Simulation summary

Q: What does r2SCAN meta-GGA give for In₄Sc₆Ag₅Li₅O₂₀ [#12]?
A: The volume is 12 Å³ per atom.

Task: estimate the BEEF-vdW result for NdYMg6 [P-43m].
Answer: volume 26 Å³ per atom

Task: estimate the r2SCAN meta-GGA result for AlScTh [#99].
Answer: volume 24 Å³ per atom

Task: estimate the r2SCAN meta-GGA result for AuAg₂Ti [#129].
Answer: volume 17 Å³ per atom

Task: estimate the r2SCAN meta-GGA result for Hf₃₁CaC₁₆N₁₆ [#8].
Answer: volume 12 Å³ per atom

Task: estimate the r²SCAN+rVV10 result for Sr24MoSi7O7N [P1].
Answer: volume 26 Å³ per atom

Q: What does r2SCAN meta-GGA give for Al₂GaAgP₂S₂ [#26]?
A: The volume is 21 Å³ per atom.

Q: What does r2SCAN meta-GGA give for Mg₂Li₁₁N₅ [#194]?
A: The volume is 9 Å³ per atom.

Measurements on BeO (P42/mnm) find a volume of 6.97 Å³/atom (diffraction).
Task: estimate the r2SCAN meta-GGA result for BeO (beryllium monoxide) [#186].
Answer: volume 7 Å³ per atom

Q: What does r2SCAN meta-GGA give for Be₁₀Au₅Rh₇ [#38]?
A: The volume is 12 Å³ per atom.

Q: What does r2SCAN meta-GGA give for Cs2Zn2HfSeS4 [C2/c]?
A: The volume is 28 Å³ per atom.

Measurements on KInTe2 (I4/mcm) find a volume of 33.53 Å³/atom (diffraction).
Q: What does r²SCANh give for KInTe2 [I4/mcm]?
A: The volume is 35 Å³ per atom.

Task: estimate the DFT (PBEsol) result for V₄Li₃B₁₀F₂ [#166].
Answer: volume 8 Å³ per atom

Q: What does r2SCAN meta-GGA give for GaCo₂Fe₅ [#123]?
A: The volume is 12 Å³ per atom.

Q: What does r2SCAN meta-GGA give for AlGaIn₂O₆ [#187]?
A: The volume is 11 Å³ per atom.

Q: What does HSE06 hybrid DFT give for BeSiAs₂ [#29]?
A: The volume is 19 Å³ per atom.

Q: What does r2SCAN meta-GGA give for NaSiSe₂ [#12]?
A: The volume is 28 Å³ per atom.

Q: What does r2SCAN meta-GGA give for HgSiSe₃ [#62]?
A: The volume is 28 Å³ per atom.

Q: What does r²SCAN+rVV10 give for SnKP [#186]?
A: The volume is 29 Å³ per atom.

Q: What does r2SCAN meta-GGA give for CuYC [#131] (nonmagnetic calculation)?
A: The volume is 16 Å³ per atom.

Q: What does r2SCAN meta-GGA give for Ga₅O₆ [#12] (nonmagnetic calculation)?
A: The volume is 12 Å³ per atom.

Q: What does r2SCAN meta-GGA give for Au₇Pd₃ [#12]?
A: The volume is 17 Å³ per atom.

Task: estimate the vdW-DF-cx result for BeBi₁₂CaTe₂₁ [#146].
Answer: volume 33 Å³ per atom

Task: estimate the r²SCAN+rVV10 result for Al₁₂Ga₃MoSb₁₅P [#160].
Answer: volume 28 Å³ per atom